First-principles data

O₄SnV (P4̄2₁m) by r²SCAN+U => largest atomic moment 0.83 μB, magnetisation 0.00 T, lead of parallel spins over the best other order -4 meV per magnetic atom
Mn4Ta2O9 (P-3c1) by r²SCAN+U => largest atomic moment 4.22 μB, magnetisation 0.00 T, lead of parallel spins over the best other order -40 meV per magnetic atom; vs experiment: ordered moment 4.8 μB (trigonal corundum-derived, for Mn, 1 K, powder neutron diffraction)
B2 CoGa by OFR2 => largest atomic moment 0.49 μB, magnetisation 0.00 T, size of the spin polarisation at Fermi level 0.00 %, lead of parallel spins over the best other order -19 meV per magnetic atom
Be₃Co₂ (Cmcm) by r2SCAN => largest atomic moment 1.44 μB, magnetisation 0.00 T, size of the spin polarisation at Fermi level 0.00 %
CaRhO3 (Cmcm) by r2SCAN (remark: the magnetic order is undecided) => largest atomic moment 0.49 μB, magnetisation 0.21 T, size of the spin polarisation at Fermi level 100 %, lead of parallel spins over the best other order 2 meV per magnetic atom
nickel metavanadate (P2₁/c) by r²SCAN+U => largest atomic moment 1.65 μB, magnetisation 0.00 T, lead of parallel spins over the best other order -2 meV per magnetic atom
Fe2Co2Ge (R-3m) by r2SCAN => largest atomic moment 3.02 μB, magnetisation 1.65 T, size of the spin polarisation at Fermi level 23 %, lead of parallel spins over the best other order 121 meV per magnetic atom
Ag₆Cl₁₂Cr (R3̄) by r²SCAN+rVV10 (remark: the magnetic order is undecided) => largest atomic moment 2.65 μB, magnetisation 0.08 T, size of the spin polarisation at Fermi level 16 %, lead of parallel spins over the best other order -6 meV per magnetic atom
Ce6ScO12 (R-3) by r2SCAN (remark: the magnetic order is undecided) => largest atomic moment 0.48 μB, magnetisation 0.12 T, lead of parallel spins over the best other order 4 meV per magnetic atom
N₄Ti₆Zn (P6₃/mmc) by r2SCAN (remark: the magnetic order is undecided) => largest atomic moment 0.11 μB, magnetisation 0.05 T, size of the spin polarisation at Fermi level 13 %, lead of parallel spins over the best other order 2 meV per magnetic atom
MnNiO₄Zn (Imma) by r²SCAN+U => largest atomic moment 2.64 μB, magnetisation 0.16 T, lead of parallel spins over the best other order -34 meV per magnetic atom; vs experiment: MnNiO4Zn (spinel, Fd-3m): saturation moment per atom 0.124 μB
Ba₃MnO₉Sb₂ (C2/c) by r²SCAN+U => largest atomic moment 4.21 μB, magnetisation 0.00 T, lead of parallel spins over the best other order -13 meV per magnetic atom; vs experiment: ordered moment 4.08 μB (for Mn, 2.3 K, powder neutron diffraction)